Computed values

| compound | symmetry | case | functional | remark | result | lab value |
|---|---|---|---|---|---|---|
| InGa4Sb3P2 | Imm2 | - | HSE | - | theoretical band gap 0.63 eV | - |
| Sr2SeH2 | P-3m1 | - | BEEF-vdW | without LO-TO splitting | top optical phonon 858 cm⁻¹ | - |
| TaNi2B2 | I4/mmm | with the lattice vectors of HfNi2B2 | HSE | - | density of states within about 0.2 eV of the Fermi level 0.426 states/eV per atom | - |
| Mg5SeTe4 | I-4m2 | -1% biaxial strain parallel to (001) | PBEsol+D3 | - | volume 31.4 Å³ per atom | - |
| CrB-type tantalum monoboride | - | +4.5% shear deformation between [100] and [010] | MACE-MPA-0 (machine-learned potential) | without LO-TO splitting | top optical phonon 593 cm⁻¹ | - |
| LuGa2AlO6 | R-3 | - | r²SCAN | - | energy of formation -2.70 eV per atom | - |
| AlInO2Cl2 | Pmm2 | - | DFT-LDA | without LO-TO splitting | top optical phonon 737 cm⁻¹ | - |
| Nb8Te3Se | I4mm | - | r²SCAN+D3(BJ) | - | density of states within about 0.4 eV of the Fermi level 0.581 states/eV per atom; highest zone-centre vibration of the computed cell 254.4 cm⁻¹; energy of mixing from Nb2Se and Nb2Te in the P4/nmm structure 2.983 meV/atom | - |
| Mo4GaC2As | P-6m2 | on the lattice of V4GaC2As | SOGGA | - | density of states within about 0.2 eV of the Fermi level 0.514 states/eV per atom | - |
| Ta3GeC | Cmcm | - | vdW-DF | doubtful: it includes the strain energy of another functional's geometry | energy of formation -0.43 eV per atom | - |
| YScIn2N4 | P4mm | - | SevenNet-l3i5+D3(BJ) (machine-learned potential) | - | bulk modulus 182 GPa | - |
| SrNi2Ga3 | P6/mmm | - | GGA-PBEsol | - | volume 16.4 Å³ per atom | - |
| trizirconium tetranitride | R-3m | - | r²SCAN | without LO-TO splitting | top optical phonon 683 cm⁻¹ | - |
| KSrSb | F-43m | - | QSGW | - | theoretical band gap 2.61 eV | - |
| BaMg2P2O8 | P-3 | - | PET-MAD-S 1.6 (machine-learned potential) | - | shear modulus (Hill average) 25.72 GPa; Young's modulus (Hill average) 68.96 GPa; elastic constant C11 115.6 GPa; elastic constant C12 56.96 GPa; elastic constant C13 51.18 GPa; elastic constant C33 101.6 GPa | - |
| BTeF | Amm2 | - | DD-r²SCANH | - | theoretical smallest direct gap 3.492 eV | - |
| Al3P2As | Imm2 | - | HSE | - | theoretical band gap 2.16 eV | - |
| CaLaAu4 | Imm2 | - | rMS-RPBEl | - | density of states within about 0.2 eV of the Fermi level 0.542 states/eV per atom | - |
| Zn2PN3 | Cmc21 | +2% [100] uniaxial strain, lateral dimensions fixed | r²SCAN | - | lowest optical phonon at the zone centre (negative if imaginary) 128.5 cm⁻¹; mean electronic relative permittivity 5.052; long-wavelength refractive index (mean over directions) 2.248 | - |
| rhombohedral tetraaluminium tricarbide | - | uniaxial strain ∥ [11-20]: -2.4% | r²SCAN | - | volume 11.3 Å³ per atom | unstrained Al4C3 (R-3m): volume = 11.42 Å³/atom (diffraction) |
| TaIrRhZn | I-4m2 | uniaxial strain ∥ [001]: -0.75% | GGA-PBEsol | - | lowest optical phonon at the zone centre (negative if imaginary) 135.4 cm⁻¹ | - |
| CaRuO4 | I41/a | (001) biaxial strain, ε∥ = +1%, ε⊥ = 0 | PBEsol+DMFT | - | theoretical band gap 0.00 eV | - |
| Ta2Mo3Ni | R-3m | with the lattice vectors of Ta2V3Ni | HSE | - | theoretical band gap 0.00 eV | - |
| RuNi3Si2 | P4mm | - | GGA-PBEsol | - | density of states within about 0.2 eV of the Fermi level 0.611 states/eV per atom; Drude plasma energy (mean over directions) 2.499 eV; Drude plasma energy (in the basal plane) 2.346 eV; Drude plasma energy (along c) 2.781 eV; resistivity times mean free path, ρλ (mean over directions) 21.67 10⁻¹⁶ Ω m²; resistivity times mean free path, ρλ (in the basal plane) 24.00 10⁻¹⁶ Ω m² | - |